We ran DFT (LDA) on SnGe5Si2 (Pmm2) and found that its near-Fermi-level density of states (DOS, window half-width ≈ 0.2 eV) is 0.023 states/eV per atom.
When Zn4HgSe3Te2 (R3m, No. 160) is calculated with Stillinger-Weber (force field), the bulk modulus is 68 GPa.
We ran PBEsol+DMFT on VW3CN (Imm2, No. 44) (biaxially strained by +3% in the (010) plane) and found that its maximum long-time d-shell magnetic moment in the paramagnetic phase is 0.192 Bohr magnetons, its max. instantaneous d moment is 1.819 Bohr magnetons and its effective mass enhancement is 1.132.
When tungsten trioxide (Pm-3m, No. 221) (biaxially strained by +1.2% in the (111) plane) is calculated with DFT-HSE06, the lowest optical-branch frequency at the BZ center (negative for an imaginary mode) is -356.2 cm⁻¹.
We ran DFT-r2SCAN on BiInY6O2 (Fm-3m, No. 225) and found that its ρ_calc is 6.732 g cm⁻³, its ⟨dNN⟩ is 2.592 angstrom, its unit-cell parameter a is 9.573 angstrom, its mean bond length at the In site for 12-fold coordination is 3.385 angstrom and its mean bond length at the Bi site for 12-fold coordination is 3.385 angstrom.
We ran DFT-PBEsol on RbCdInBr6 (P312) (remark: doubtful) and found that its mh* (harmonic average over directions) is 3.711 m0.
We ran r²SCAN+D3(BJ)-ATM on Zn2Be3S5 (R3m, No. 160) and found that its electron band mass is 0.40 m0.
We ran rMS-RPBEl on AgSr2P (R-3m, No. 166) and found that its electron band mass is 0.28 m0.
When RuAgZn2 (Fm-3m) is calculated with DFT-PBEsol, the near-Fermi-level density of states (DOS, window half-width ≈ 0.2 eV) is 0.339 states/eV per atom, the average vF is 5.651 10⁵ m/s, the Voigt–Reuss–Hill shear modulus is 62.85 GPa, the polycrystalline Young's modulus (Hill) is 167.3 GPa, the elastic tensor component C11 is 208.7 GPa and the elastic tensor component C12 is 143.5 GPa.
When Zn3Mg2Se3TeS (Cm, No. 8) is calculated with DFT-r2SCAN, the atomic volume is 25 Å3/atom.
We ran DD-r²SCANH on ZrSHCl (R3m, No. 160) (under uniaxial strain of -2.4% in the [1-100] direction) and found that its calculated band gap is 3.2 eV.
When Be4CdTe5 (I-4m2) is calculated with DFT (LDA), the atomic volume is 24 Å3/atom.
When TiRuPt (P63/mmc) is calculated with DFT-r2SCAN, the atomic volume is 15 Å3/atom.
We ran DD-r²SCANH on ClF (P21/c) (at 6 GPa) and found that its calculated lowest direct bandgap is 5.152 eV.
We ran evGW@r²SCAN on silver aluminate (Pna21, No. 33) (under uniaxial strain of +4.5% in the [001] direction) and found that its calculated lowest direct bandgap is 3.282 eV.
When YRbSeTe (R3m, No. 160) is calculated with MS2, the mh* (harmonic average over directions) is 0.439 m0.
When PtNb3Ta (Cm, No. 8) is calculated with DFT-PBEsol, the atomic volume is 17 Å3/atom.
When PdHfSc2 (P4/mmm, No. 123) (cell parameters taken from Sc2HfCu) is calculated with DFT (LDA), the calculated band gap is 0.0 eV.
We ran DFT-PBEsol on LaAgO3 (R-3c) and found that its lowest optical-branch frequency at the BZ center (negative for an imaginary mode) is -47.94 cm⁻¹.
We ran DFT-r2SCAN on Rb2AgAsF6 (Fm-3m) and found that its formation energy is -2.3 eV atom⁻¹.
We ran DFT-PBEsol on KMgCuS2 (P2/c) and found that its calculated band gap is 2.3 eV.
When W2NaK3O8 (P-3m1, No. 164) is calculated with DFT-r2SCAN, the atomic volume is 17 Å3/atom. When W2NaK3O8 (C2/c) is measured, the volume is 17.39 Å³/atom (293 K, diffraction).
We ran DFT-r2SCAN on La2AsTe (R-3m) (-0.5% biaxial strain in the (11-20) plane) (remark: without LO-TO splitting) and found that its highest optical phonon frequency at Γ is 173 cm⁻¹.
We ran PBEsol+DMFT on RhFe2Cr (I4/mmm, No. 139) and found that its maximum long-time d-shell magnetic moment in the paramagnetic phase is 0.930 Bohr magnetons, its max. instantaneous d moment is 2.244 Bohr magnetons and its effective mass enhancement is 2.038.